DFT results

SnGeSe4 [No. 10], sheet, 1 monolayer by DFT (LDA) (remark: doubtful: it includes the strain energy of another functional's geometry) => formation enthalpy -0.17 eV/atom
Sr2NiMoO6 [I4/m], neutral Sr vacancy, 40-atom cell, from the pure elements by DFT (PBEsol) => defect formation energy 6.81 eV
CuSe2(100) surface [No. 58], 7.5 Å slab by DFT (PBEsol) => WF 4.99 eV
InP, (110) film, roughly 8 Å in thickness, outermost P sites occupied by Sb by DFT (PBEsol) => mean nearest-neighbour distance 2.573 Å, thickness excluding van der Waals radii 7.524 Å, distance from a substituted site to the nearest host atom in the film 2.742 Å
CdSnO3 [No. 155], neutral V_Sn center, 30-atom supercell, elemental reference states by PET-OMat-S+D3(BJ) (machine-learned potential) => defect formation energy 10.59 eV
Mg2Cd2SSeTe2 [No. 25] by PET-MAD-S 1.6+D3(BJ) (machine-learned potential) => B0 45 GPa
NaPtInPb(110) surface [No. 216], 4.9 Å slab by DFT (PBEsol) => mean nearest-neighbour distance 2.819 Å, slab thickness between the outermost nuclei 3.899 Å, minimum interatomic distance 2.634 Å
GaAlO3 [R-3], Co substituting for Ga, 1 in 8 by HSEsol => computed electronic gap between occupied and empty levels 0.000 eV, total magnetic moment per cell 4 μB, maximum atom-resolved spin moment 3.016 μB
Mg2PCl(11-20) surface [No. 156], 11.9 Å slab by DFT (PBE) => computed minimum direct band gap 1.544 eV
zinc blende AlP [No. 216], Cd_Al center, 1 of 16 replaced by DFT (LDA) (remark: doubtful: it includes the strain energy of another functional's geometry) => ΔE_sub 2.18 eV
Al3PAs2 [Imm2], Sn substituting for Al (next to 2 As and 2 P), 1 in 15 by rSCAN (remark: doubtful: it includes the strain energy of another functional's geometry) => ΔE_sub 2.17 eV
HfTiO4(100) surface [No. 119], 9.7 Å slab by DFT (PBEsol) => ionization energy 6.44 eV
AuIn2(100) surface [No. 129], 7.1 Å slab by DFT (PBEsol) => WF 3.96 eV
1T-TaSe2 [No. 164], -2.25% biaxial strain in the (0001) plane by PBE+D3(BJ) => density of states within about 0.4 eV of the Fermi energy 0.442 states/eV per atom
BaMnGe [No. 129] by DFT (LDA) (remark: doubtful: this method may have relaxed the cell to another structure than the given one) => average volume per atom 25.9 A^3/atom; vs measured: volume = 26.93 Å³/atom (diffraction)
TiVCo2Si2 [No. 31], neutral Si_Co center (site 2 of 2), 24-atom supercell, elemental reference states by DFT (r2SCAN) => defect formation energy 0.62 eV